Computed values

crystal & space group & system & method & remark & result & experiment \\
\hline
Ti$_{2}$ZrPb$_{3}$O$_{9}$ & Pmm2, No. 25 & under biaxial strain of +2% in the (010) plane & DFT (r2SCAN) & - & maximum distance from O to its first-shell neighbors 2.107 angstrom; out-of-plane strain normal to (010) -1.377 % & - \\
RhRu & R-3m, No. 166 & under biaxial strain of -0.75% in the (11-20) plane & DFT (PBEsol) & - & avg. Fermi velocity v$_{F}$ 6.125 10⁵ m/s & - \\
ordered CdSe$_{0.25}$Te$_{0.75}$ & P3m1, No. 156 & under biaxial strain of +1% in the (0001) plane & DFT (r2SCAN) & - & CBM effective mass 0.10 mₑ & - \\
NiCoMo$_{2}$P$_{2}$ & P-62m, No. 189 & under biaxial strain of +1% in the (0001) plane & DFT (PBEsol) & - & calculated bandgap energy 0.00 eV & - \\
Pd$_{3}$Pt$_{2}$Mn$_{5}$ & P2/m, No. 10 & under biaxial strain of +3.6% in the (010) plane & DFT (PBEsol) & - & N(E) within ~0.2 eV of E$_{F}$ 0.493 states/eV per atom; spin polarization near E$_{F}$ -28.67 %; largest local magnetic moment (spin contribution) 3.838 μB & - \\
Zr3NbTi4Si8 & Pmm2 & +1.6% biaxial strain in the (001) plane & revPBE & - & N(E) within ~0.4 eV of E$_{F}$ 0.578 states/eV per atom & - \\
ordered MgSn$_{0.75}$Si$_{0.25}$As$_{2}$ & P3m1, No. 156 & - & DFT (PBE) & - & bulk modulus 44 GPa & - \\
YGaIn$_{2}$N$_{4}$ & Pm, No. 6 & - & TASK & - & calculated bandgap energy 1.54 eV & - \\
rock-salt TiN & - & - & DFT (PBEsol) & - & volume 9.3 Å³/atom & volume = 9.51 Å³/atom (diffraction) \\
MoNb & Cmmm, No. 65 & at 4 GPa & DFT (PBE) & - & calculated bandgap energy 0.00 eV & - \\
ordered Sn$_{0.5}$Ge$_{0.5}$Te$_{2}$ & Cmmm, No. 65 & - & DFT (PBEsol) & - & N(E) within ~0.2 eV of E$_{F}$ 0.912 states/eV per atom & - \\
SrSc2ZrO6 & R32 & - & hybrid DFT (HSE06) & - & calculated bandgap energy 4.63 eV & - \\
ordered GaSe$_{0.25}$S$_{0.75}$ & P3m1, No. 156 & (0001)-plane biaxial strain: +3.6%, cell clamped out of plane & PET-OMAD-S+D3(BJ) (machine-learned potential) & - & total energy per atom referenced to zero strain 22.46 meV per atom; average in-plane normal stress (+ tensile, − compressive) 4.373 GPa & - \\
ordered Ga$_{0.25}$In$_{0.25}$Al$_{0.5}$N & P4/mmm, No. 123 & at 8 GPa & DFT (PBEsol) & - & CBM effective mass 0.27 mₑ & - \\
antiperovskite InSc$_{3}$N & Pm-3m, No. 221 & under biaxial strain of +1% in the (001) plane & MS2 & - & N(E) within ~0.2 eV of E$_{F}$ 0.501 states/eV per atom & - \\
Bi$_{2}$GaAu & P4/mmm, No. 123 & - & vdW-DF-cx & doubtful & N(E) within ~0.2 eV of E$_{F}$ 0.445 states/eV per atom; avg. Fermi velocity v$_{F}$ 9.842 10⁵ m/s & - \\
LiAsSe2 & Cm & - & DFT (LDA) & - & calculated minimum direct band gap 0.494 eV & LiAsSe2 (Cc): band gap = 1.06 eV (powder) \\
rhombohedral Sb & - & at 4.5 GPa & DFT (PBEsol) & - & calculated bandgap energy 0.00 eV & Sb (amorphous) at ambient pressure: band gap = 0.1 eV \\
Cu$_{3}$Se$_{2}$ & Cmm2, No. 35 & under biaxial strain of -2.4% in the (001) plane & DFT (PBE) & doubtful: it relaxed to a cell whose proportions differ from the given one's by over 8% & N(E) within ~0.2 eV of E$_{F}$ 0.818 states/eV per atom; total energy per atom referenced to zero strain 4.348 meV per atom; average in-plane normal stress (+ tensile, − compressive) -1.629 GPa & - \\
L11 CuNi & - & - & DFT (LDA) & - & total DOS at the Fermi energy 0.738 states/eV per atom; avg. Fermi velocity v$_{F}$ 4.037 10⁵ m/s & - \\
YGaAlN3 & P21 & +0.8% uniaxial strain along [010] & DFT (PBE) & - & CBM effective mass 0.73 mₑ & - \\
TiSi$_{2}$C$_{2}$Sn & P3m1, No. 156 & - & DFT (r2SCAN) & - & N(E) within ~0.4 eV of E$_{F}$ 0.410 states/eV per atom & - \\
Ni$_{2}$PtCo$_{2}$ & R3m, No. 160 & - & EAM (force field) & - & lowest zone-center optical phonon frequency (negative if imaginary) 57.46 cm^-1 & - \\
Zr$_{2}$Cu & C2/m, No. 12 & under biaxial strain of -1.2% in the (010) plane & PET-OMAD-S (machine-learned potential) & - & volume 18.6 Å³/atom & unstrained Zr2Cu (I4/mmm): volume = 19.33 Å³/atom (diffraction) \\